According to HISS, monoclinic W$_{2}$Mo$_{2}$NbCrC$_{6}$ (Cm, no. 8) has a cell volume per atom of 10.0 Å³/atom.

According to rev-vdW-DF2, trigonal Hf$_{2}$TeSe$_{6}$ (P-31m, no. 162) has a CBM effective mass of 0.97 m0.

According to optPBE-vdW, rhombohedral Ta$_{6}$Al$_{7}$ (R-3m, no. 166) (uniaxial strain ∥ [11-20]: -2%) has a DOS near E$_{F}$ (about ±0.4 eV) of 0.602 states/eV per atom, a ΔE vs. the undeformed cell of 5.160 meV atom⁻¹ and a uniaxial normal stress (compression negative) of -5.166 GPa.

According to GGA-PBEsol, Ag4Cd4Bi (I4/mmm) has a cell volume per atom of 19.6 Å³/atom.

According to r²SCAN, Ba2PbScTi2O9 (P-3m1) has a D$_{calc}$ of 6.454 g/cc, a mean NN distance of 2.138 Å, a unit cell dimension a of 5.705 Å, a c of 6.996 Å and an average distance from the Pb site to its 12 nearest neighbors of 2.840 Å.

According to rev-vdW-DF2, monoclinic Ti$_{3}$Se$_{4}$Te$_{2}$ (C2/m, no. 12) has a calculated electronic band gap of 0.00 eV.

According to PET-MAD-S 1.6 (machine-learned potential), tetragonal RbLiHgTe$_{2}$ (I-4m2, no. 119) (keeping the CsLiHgTe$_{2}$ lattice) has a bulk modulus B of 15 GPa.

At the PET-OMAD-S (machine-learned potential) level, tetragonal MgLa$_{2}$Cu$_{3}$Al$_{4}$ (P-4m2, no. 115) (remark: doubtful: it relaxed to a cell whose proportions differ from the given one's by over 8%) shows a bulk modulus B of 72 GPa.

According to GGA-PBEsol, hexagonal Ti$_{2}$Sn (P6$_{3}$/mmc, no. 194) (+2.4% (10-10) biaxial strain) has a calculated electronic band gap of 0.00 eV.

According to GW (G0W0@PBE), Sn6H18F2N2Pd (C2/m) has a calculated direct band gap of 3.847 eV.

According to TASK, KMgBiBr6 (P312) (at 3 GPa) has a harmonic mean of the directional hole effective masses of 2.736 m0.

At the HSE level, SrZrO3 (Pnma) shows a d$_{max}$ from Sr to its first coordination shell of 2.899 Å.

At the evGW@r²SCAN level, monoclinic In$_{3}$GaPAs$_{3}$ (Cm, no. 8) (-2% (001) biaxial strain) shows a calculated electronic band gap of 0.74 eV.

According to HSE, trigonal Al$_{6}$P$_{2}$AsSb$_{3}$ (P3m1, no. 156) has a calculated electronic band gap of 0.88 eV.

At the PET-OMat-S (machine-learned potential) level, tetragonal VNi (P4/mmm, no. 123) shows a lowest Γ-point phonon frequency excluding acoustic modes (imaginary reported as negative) of 202.2 cm⁻¹.

At the HSE level, Bi2Te3O10 (C2/c) (-2.25% biaxial strain in the (001) plane) shows a calculated electronic band gap of 3.87 eV.

According to mBJ+SOC, cubic perovskite KTaO$_{3}$ has a CBM effective mass of 0.51 m0. When it is measured, the electron mass is 0.5 m_e (density-of-states, degenerate n-type, Schottky barrier tunnelling).

At the MACE-MPA-0 (machine-learned potential) level, CoNiCu3Al5 (P4mm) shows a formation energy of -0.38 eV/atom.

At the GW (G0W0@r²SCAN) level, C6H9N3S2 (P21) (at 1.5 GPa) shows a calculated direct band gap of 3.763 eV.

At the GGA-PBEsol level, rocksalt HgSe (Fm-3m, no. 225) (NaCl-type starting structure) shows a cell volume per atom of 22.7 Å³/atom. In experiments on HgSe (F-43m), the volume is 27.98 Å³/atom (diffraction).

According to AK13, rhombohedral NaYIn$_{2}$I$_{6}$ (R3, no. 146) (remark: doubtful) has a CBM effective mass of 2.90 m0.

According to MACE-MPA-0 (machine-learned potential), trigonal PbGeSeO$_{6}$ (P312, no. 149) has a cell volume per atom of 13.3 Å³/atom.

At the r²SCAN level, tetragonal scheelite BiVO$_{4}$ (uniaxial strain ∥ [001]: -2%) shows a harmonic mean of the directional hole effective masses of 1.115 m0, a ΔE vs. the undeformed cell of 2.070 meV atom⁻¹ and a uniaxial normal stress (compression negative) of -2.624 GPa.

At the HSE level, LiNbO3-type ZnTiO3 (R3c) (+3.6% uniaxial strain along [0001]) shows a calculated direct band gap of 4.687 eV, a ΔE vs. the undeformed cell of 8.266 meV atom⁻¹ and a uniaxial normal stress (compression negative) of 7.481 GPa. Experiment gives unstrained ZnTiO3 (R-3) a band gap of 3.1 eV.

According to HSE, rhombohedral Ag$_{3}$Mn$_{3}$VS$_{8}$ (R-3m, no. 166) has a max. atomic spin moment m$_{s}$ of 3.948 μB.

At the GGA-PBEsol level, triclinic CuV$_{2}$O$_{6}$ (P-1, no. 2) (uniaxial strain ∥ [001]: +1%) (remark: doubtful) shows a harmonic mean of the directional hole effective masses of 3.875 m0.

According to HSE, triclinic Ag$_{2}$CdZn$_{3}$Ga$_{2}$S$_{8}$ (P1, no. 1) has a calculated direct band gap of 2.699 eV.

According to HSE, hexagonal Mn$_{3}$O (P6$_{3}$22, no. 182) (remark: not the ground state) has a calculated electronic band gap of 0.00 eV.

At the DFT-LDA level, cubic MnIr$_{2}$Si (Fm-3m, no. 225) shows a cell volume per atom of 13.0 Å³/atom.

According to PET-OMat-S (machine-learned potential), tetragonal Ga$_{8}$N$_{7}$Sb (I-42m, no. 121) has a second-order elastic constant C$_{44}$ of 95.56 GPa, a Poisson's ratio ν$_{H}$ in the Hill approximation of 0.264, a Vickers hardness (empirical model) of 11.21 GPa, a polycrystalline longitudinal sound velocity of 6.222 km/s, a polycrystalline transverse sound velocity of 3.525 km/s and an elastic-constant Debye temperature T$_{D}$ of 490.1 K.

According to r²SCAN+D3(BJ), monoclinic TaMo$_{2}$S$_{3}$Se$_{3}$ (Cm, no. 8) (+1% (001) biaxial strain) has a d$_{max}$ from Ta to its first coordination shell of 2.578 Å and an out-of-plane strain normal to (001) of -0.314 %.

At the r²SCAN level, orthorhombic WCo$_{6}$Al$_{5}$ (Cmmm, no. 65) (opposite spins on successive (001) layers) shows a DOS near E$_{F}$ (about ±0.4 eV) of 0.414 states/eV per atom and a max. atomic spin moment m$_{s}$ of 0.891 μB.